Within HSE06, tetragonal Pt₂SeS (space group P4̄m2, no. 115) is found to have a calculated band gap E_g of 1.38 eV.

Within r2SCAN, chalcopyrite ZnGeSb2 (space group I-42d) is found to have a calculated smallest direct gap of 0.15 eV.

orthorhombic Cd₃Zn₂TeSe₄ (space group Imm2, no. 44) was studied in r2SCAN, where its r2SCAN-calculated ε_inf equals 6.86.

Within r2SCAN, monoclinic lithium zinc germanate (space group Pc, no. 7) is found to have an incompressibility of 91 GPa.

Within RPBE, the (001) facet of orthorhombic intermetallic La₂Cu₂Al (space group Immm, no. 71) is found to have a DFT (RPBE) adsorption energy for H* of -0.539 eV.

Li2BeSiO4 (space group C2221) was studied in r²SCAN+rVV10, where its vertical energy gap from the conduction band edge to the next band up equals 2.88 eV, its minimum VB1–VB2 splitting over states near the VBM equals 0.54 eV, its hole effective mass in the lightest direction equals 1.85 m0, its highest hole effective mass in any crystal direction equals 4.30 m0, its energy separation between the VBM and the opposite-spin valence band edge equals 0.00 eV and its energy separation to the next band at the valence band maximum equals 0.71 eV.

Ca3Cu4Ge4 (space group Immm) was studied in r²SCAN+rVV10, where its modulus of elasticity in shear equals 39 GPa and its elastic modulus equals 99 GPa.

The (10-1) surface of LiYI4 (space group P2/m) was studied in r2SCAN, where its surface energy γ equals 0.11 J/m^2.

monoclinic Li₂TeS₃ (space group P2₁/c, no. 14) was studied in HSE06, where its calculated smallest direct gap equals 1.65 eV and its calculated SOC-corrected band gap equals 1.59 eV. As measured, Li2TeS3 (P21/c) has an optical gap of 1.95 eV (at an unstated temperature, from the optical absorption spectrum) and a band gap of 1.95 eV (powder, diffuse reflectance).

Within r²SCAN (on a learned potential's structures, which DFT didn't relax again where its forces were small, with any size correction from that potential's own relaxations), orthorhombic strontium iron oxide Sr₃Fe₂O₅ (space group Immm, no. 71) is found to have an O vacancy migration barrier along the lowest-energy path of 0.59 eV.

Within r²SCAN+rVV10, zincblende zinc polonide is found to have an atomic volume of 31.1 Å³/atom. Measurements on it find a volume of 31.39 Å³/atom (diffraction).

Within r²SCAN+rVV10, K3GdI6 (space group P21/c) is found to have a modulus of elasticity in shear of 5 GPa and an elastic modulus of 13 GPa.

Within HSE06, monoclinic Y₁₅VO₁₆(O₂)₈ (space group Cm, no. 8) is found to have a calculated band gap E_g of 4.15 eV.

orthorhombic Sr₃SiO (space group Pnma, no. 62) was studied in the study of doping limits (r²SCAN, against HSE06's band edges), where its E_C − E_F at the n-type doping limit equals -0.46 eV and its p-type pinning energy relative to the VBM equals -0.43 eV.

Within HSE06, orthorhombic mercury zinc telluride HgZn₃Te₄ (space group Pmn2₁, no. 31) is found to have a calculated smallest direct gap of 1.65 eV and a calculated SOC-corrected band gap of 1.35 eV.

Within r²SCAN+rVV10, tetragonal CuIn₂AsTe₂ (space group I4̄m2, no. 119) is found to have an elongation of the equilibrium crystal shape of 1, a flatness of the equilibrium crystal habit of 1.44, an area fraction of the dominant facet family in the Wulff shape of 45 %, an average surface energy of the equilibrium crystal shape of 0.534 J/m^2, a nanoparticle formation energy (size 5 nm) of -0.211 eV/atom and a sphericity of the equilibrium crystal shape of 0.91.

Within r²SCAN+rVV10, orthorhombic cesium dysprosium tungsten oxide CsDyW₂O₈ (space group Pccm, no. 49) is found to have a volumetric mass density of 6.93 g cm⁻³ and an energy above the convex hull of competing phases of 18 meV atom⁻¹.

Within r2SCAN, tetragonal palladium germanide Pd₈Ge (space group I4/mmm, no. 139) is found to have a volumetric mass density of 11.51 g cm⁻³, an energy above the convex hull of competing phases of 42 meV atom⁻¹, an atomisation energy per atom of 4.24 eV/atom and an electronic DOS g(E_F) of 1.16 per eV per atom.

Sc2InN (space group Cmcm) was studied in r2SCAN, where its calculated band gap E_g equals 0.00 eV.

monoclinic indium niobium oxide InNb₃O₉ (space group P2₁, no. 4) was studied in r²SCAN for the defects, against the other code's G0W0 band edges, where its p-type limit of E_F − E_V(G0W0) equals 2.44 eV and its n-type doping limit below the G0W0 CBM equals 0.24 eV.

Within r2SCAN, tetragonal intermetallic LaPt₈ (space group I4/mmm, no. 139) is found to have an atomic volume of 16.8 Å³/atom.

tetragonal intermetallic Fe₅Co₄ (space group I4/mmm, no. 139) was studied in r2SCAN, where its volumetric mass density equals 8.34 g cm⁻³, its energy above the convex hull of competing phases equals 53 meV atom⁻¹, its atomisation energy per atom equals 4.84 eV/atom and its electronic DOS g(E_F) equals 0.43 per eV per atom.

orthorhombic zirconium cobalt nitride Zr₃CoN (space group Cmcm, no. 63) was studied in r2SCAN, where its energy cost of the most favourable interchange of two atoms of different species equals 4.03 eV.

trigonal actinium oxide (space group P3̄m1, no. 164) was studied in r2SCAN, where its ion-clamped dielectric constant equals 4.19, its lowest optical phonon frequency at Γ equals 80 cm^-1 and its highest phonon frequency at Γ with the non-analytical term correction equals 520 cm^-1.